Calculated properties

Calculations on the (101) facet of Ni2BaP4 in Cccm, No. 66 (spin-unpolarized) with PBEsol yield a surface formation energy of 0.8 J/m^2.

With r²SCAN, we obtain for neutral V_Rh in Rh53Gd25 in P-6m2, No. 187 a vacancy-induced change in total magnetic moment of -0.08 μ_B.

With r²SCAN+U, we obtain for V2Mg9O12 in C2/m, No. 12 (remark: the magnetic order is undecided) a magnetic moment of 0.2 μB/atom.

Calculations on RhPb in P6/mmm with r²SCAN+rVV10 yield a crystal density of 12.46 g/cm^3, a formation energy ΔEcp relative to the most competing phases of 8 meV/atom, a cohesive energy Ec of 4.60 eV atom⁻¹ and a DOS at EF of 0.32 per eV per atom.

Calculations on AlGa3In2As6 in P1, No. 1 with HSE06 yield a calculated electronic band gap of 1.3 eV.

Calculations on HfScO3F in P2_1/c, No. 14 with r²SCAN+rVV10 yield a crystal density of 7.08 g/cm^3, a formation energy ΔEcp relative to the most competing phases of 2 meV/atom and a cohesive energy Ec of 7.38 eV atom⁻¹.

Calculations on TlBa4Mo5O20 in I-4 (no spin) with r²SCAN+U yield a formation enthalpy of -2.4 eV atom⁻¹.

With r²SCAN, we obtain for NiCo2Si in Cmcm, No. 63 a volume per atom of 11 Å³ per atom.

Calculations on a dilute Cu solute in WMo2C3 in P-62m with r²SCAN yield a copper heat of solution of 3.96 eV, a solution energy of Cu at the solubility limit of 3.96 eV, a lattice volume change per dissolved copper atom of -0.8 Å3 and an excess of the dissolution enthalpy at saturation over its element-referenced value of 0.00 eV.

Calculations on pyrochlore AgSbO3 with HSE06 yield a calculated electronic band gap of 2.1 eV. Measurements on AgSbO3 (Fd-3m) find a band gap of 2.3 eV (powder, spectroscopic ellipsometry).

With HSE06, we obtain for MoAlGa6In8F32 in P1, No. 1 a calculated electronic band gap of 3.0 eV.

With r²SCAN, we obtain for NiAs-type PtSn in P63/mmc a volume per atom of 20 Å³ per atom. As measured, PtSn (P63/mmc) has a volume of 19.81 Å³/atom (diffraction).

With PBEsol, we obtain for LiGeB6 in Cmce, No. 64 a crystal density of 3.34 g/cm^3 and a formation energy ΔEcp relative to the most competing phases of -21 meV/atom.

With RPBE, we obtain for the (101) facet of NiLuGe in Pnma, No. 62 an energy of adsorption of CO (GGA-RPBE) of -1.59 eV.

With r²SCAN, we obtain for Ti9O17 in P-1 a crystal density of 4.27 g/cm^3, a formation energy ΔEcp relative to the most competing phases of 4 meV/atom, a cohesive energy Ec of 6.78 eV atom⁻¹ and a DOS at EF of 0.24 per eV per atom.

Calculations on NbTaS in P4/nmm, No. 129 with r²SCAN yield a crystal density of 9.90 g/cm^3, a cohesive energy Ec of 6.47 eV atom⁻¹ and a DOS at EF of 0.64 per eV per atom.

With r²SCAN, we obtain for Re7Pa4Ge6 in Im-3m, No. 229 a volume per atom of 18 Å³ per atom.

Calculations on Ba2TaAs3 in Pnma (temperature: 300, carriers: electrons, doping: 19) with r²SCAN's bands with HSE06's correction to the gap (with spin-orbit coupling) yield a calculated band gap with SOC of 0.85 eV.

Calculations on NaGeON in Pna2_1, No. 33 with HSE06 yield a calculated electronic band gap of 3.7 eV.

Calculations on the (100) facet of TiSi15C16 in I-43m, No. 217 with r²SCAN yield a surface formation energy of 3.7 J/m^2.

Calculations on Ti4NaSiN3 in Cmcm, No. 63 with r²SCAN yield a crystal density of 3.94 g/cm^3, a cohesive energy Ec of 5.67 eV atom⁻¹ and a DOS at EF of 0.602 per eV per atom.

With r²SCAN+rVV10, we obtain for SnGe2Si2 in I-4 a crystal density of 4.52 g/cm^3, a formation energy ΔEcp relative to the most competing phases of 56 meV/atom and a cohesive energy Ec of 4.19 eV atom⁻¹.

With r²SCAN, we obtain for the (10-11) surface of LaTiTaO6 in P-31m a surface formation energy of 1.1 J/m^2.

With r²SCAN+U, we obtain for trirutile WCr2O6 a shear modulus G of 115 GPa and a Young's modulus E of 296 GPa.

Calculations on neutral V_Ag in Ag3PSe4 in Pmn2_1, No. 31 with r²SCAN yield a vacancy-induced change in total magnetic moment of 0.00 μ_B.

Calculations on Al3Fe in P4_2/mnm, No. 136 with r²SCAN yield a K0 of 121 GPa.

Calculations on Sr8Ca7AgO16 in C2/m with r²SCAN0 yield a calculated electronic band gap of 2.7 eV.

With r²SCAN, we obtain for the (111) facet of Ca4Ga6O14 in Cmc2_1, No. 36 (remark: may be polar) a surface formation energy of 1.3 J/m^2.

Calculations on Nb32CrBa3O56 in P1, No. 1 with r²SCAN (remark: the magnetic order is undecided) yield a largest atomic magnetic moment of 2.91 μ_B and a volume magnetization μ0M of 0.04 T.

With r²SCAN+rVV10, we obtain for HfCs4SeS3 in P-43n, No. 218 a crystal density of 4.20 g/cm^3, a formation energy ΔEcp relative to the most competing phases of 12 meV/atom and a cohesive energy Ec of 4.04 eV atom⁻¹.

Calculations on In2Ba2O5 in I4_122, No. 98 with HSE06 yield a calculated electronic band gap of 1.6 eV. In the lab, In2Ba2O5 (Ima2) shows an optical gap of 2.94 eV (at an unstated temperature, by diffuse reflectance spectroscopy, on a polycrystal).

With r²SCAN, we obtain for Ru2CuCl6 in Cm, No. 8 a K0 of 42 GPa.